Computed values

tetragonal BrCl4Cu5 (I4/mmm) was studied in PBEsol0, where its theoretical E_g^dir equals 4.277 eV.
monoclinic GeSi2Sn (Cm) was studied in PBEsol, where its minimum distance from Ge to its nearest neighbors equals 2.375 Å and its longest Ge bond length in the first coordination shell equals 2.645 Å.
TaTiS2Se2 (P-6m2) was studied in LDA, where its density of states within about 0.2 eV of the Fermi energy equals 0.505 states/eV per atom.
Within RPBE, BTaC2 (P63mc) is found to have an average electron effective mass of 0.09 mₑ.
orthorhombic Mo2NbTi (Imm2) ((001) plane strained biaxially by -0.75%) was studied in PBE, where its longest Ti bond length in the first coordination shell equals 3.190 Å and its relative change in the (001) interplanar spacing equals 0.769 %.
monoclinic PtTe4W (Cm) (under 3 GPa) was studied in r²SCAN+D3(BJ), where its density of states within about 0.2 eV of the Fermi energy equals 0.312 states/eV per atom.
monoclinic Na6Sn2Zn (C2/m) was studied in PBEsol, where its average volume per atom equals 27.5 Å^3/atom. In experiments on it, the volume is 28.26 Å³/atom (293 K, diffraction).
Within PBEsol, cubic RuSi2 (Fm-3m) is found to have an average volume per atom of 14.9 Å^3/atom.
cubic Al12Mo (Im-3) (-2% [111] uniaxial strain) was studied in SevenNet-0 (machine-learned potential), where its strain energy equals 1.145 meV per atom and its uniaxial stress σ (positive in tension) equals -1.067 GPa.
orthorhombic Hf2N4NbZr (Cmmm) (-1.2% [010] uniaxial strain) was studied in PBEsol, where its density of states within about 0.2 eV of the Fermi energy equals 0.359 states/eV per atom, its strain energy equals 3.343 meV per atom and its uniaxial stress σ (positive in tension) equals -7.826 GPa.
trigonal Mg2STe (P3m1) was studied in r2SCAN (remark: without LO-TO splitting), where its top zone-centre optical mode equals 350 cm-1.
orthorhombic Cd3Ga2Pt3 (Pmm2) was studied in PBEsol, where its average volume per atom equals 16.9 Å^3/atom.
Within r2SCAN, orthorhombic MoN2Nb (Imm2) (under biaxial strain of +3% in the (001) plane, other dimensions fixed) is found to have a density of states within about 0.2 eV of the Fermi energy of 0.382 states/eV per atom and a mean in-plane stress (negative in compression) of 22.82 GPa.
Within PET-MAD-S 1.6 (machine-learned potential), La2ZrN2S2 (P-6m2) is found to have an elastic stiffness constant C11 of 184.1 GPa, an elastic stiffness constant C12 of 100.8 GPa, an elastic stiffness constant C13 of 29.51 GPa, an elastic stiffness constant C33 of 297.5 GPa and an elastic stiffness constant C44 of -47.31 GPa.
cubic AlCo2Cr (Fm-3m) ((111) plane strained biaxially by +1%) was studied in PBEsol, where its density of states within about 0.2 eV of the Fermi energy equals 0.978 states/eV per atom, its average Fermi velocity equals 1.261 10⁵ m/s, its spin polarisation near the Fermi level equals 99.35 %, its highest spin magnetic moment among all atomic sites equals 1.505 Bohr magnetons, its strain energy equals 3.241 meV per atom and its mean in-plane stress (negative in compression) equals 4.612 GPa.
rhombohedral BiKTe2 (R-3m) ((0001) plane strained biaxially by +1.6%) was studied in LDA, where its average electron effective mass equals 0.13 mₑ.
Within PBEsol, monoclinic GeO8Si3 (C2) (under 16 GPa) is found to have a theoretical E_g^dir of 4.640 eV.
Within PBE, monoclinic LuO7Si2Y (C2) ((001) plane strained biaxially by -1.5%) is found to have an average electron effective mass of 0.48 mₑ.
Within MACE-MPA-0 (machine-learned potential), In2SeS (Pmn21) (+1.6% biaxial strain in the (001) plane, other dimensions held) is found to have a strain energy of 1.918 meV per atom and a mean in-plane stress (negative in compression) of 0.676 GPa.
Within PBEsol, PdNiGeSi (Pmn21) is found to have an average volume per atom of 13.9 Å^3/atom.
Pt8GeSi7 (Pm) (-2.25% biaxial strain in the (010) plane) was studied in r2SCAN (remark: doubtful), where its strain energy equals 11.96 meV per atom.
orthorhombic AsFeNaO4 (Pnma) was studied in r2SCAN (remark: not the ground state), where its net magnetization equals 0.57 μ_B/atom.
Within PBE, tetragonal Ge2Hf2NiPt (P-4m2) ((001) plane strained biaxially by -1%) is found to have a strain energy of 2.481 meV per atom and a mean in-plane stress (negative in compression) of -2.164 GPa.
orthorhombic O6Si2Sn (C222) (under 2.5 GPa) was studied in PBE, where its theoretical bandgap energy equals 3.28 eV.
rhombohedral magnesium germanium nitride (MgGeN2) (R3m) (under biaxial strain of +1.5% in the (0001) plane, other dimensions fixed) was studied in PBEsol (remark: without LO-TO splitting), where its top zone-centre optical mode equals 801 cm-1.
SiHfSe4 (Cmmm) was studied in PBE, where its enthalpy of formation equals -0.61 eV/atom.
Mg2CrMoO8 (Amm2) (-0.75% uniaxial strain along [100]) was studied in PET-OMat-S (machine-learned potential), where its average volume per atom equals 13.1 Å^3/atom.
GaAl3O6 (R-3) (-1% biaxial strain in the (0001) plane) was studied in MACE-MPA-0+D3(BJ) (machine-learned potential), where its strain energy equals 3.253 meV per atom and its mean in-plane stress (negative in compression) equals -5.665 GPa.
K2SrNiN6O12 (Fm-3) (at 1.5 GPa) was studied in BLYP, where its net magnetization equals 0.09 μ_B/atom.
trigonal Al2BInN4 (P3m1) was studied in PBE, where its enthalpy of formation equals -0.55 eV/atom.
rhombohedral AlN2Sc (R-3m) ((11-20) plane strained biaxially by -1%) was studied in PBE, where its hole effective mass (harmonic mean over directions) equals 0.479 mₑ, its strain energy equals 3.356 meV per atom and its mean in-plane stress (negative in compression) equals -5.258 GPa.
rock-salt CaO (Fm-3m) (at 3 GPa) was studied in TPSS, where its theoretical bandgap energy equals 3.75 eV. When CaO (NaCl type, Fm-3m) at ambient pressure is measured, the band gap is 7.0 eV (approximate value).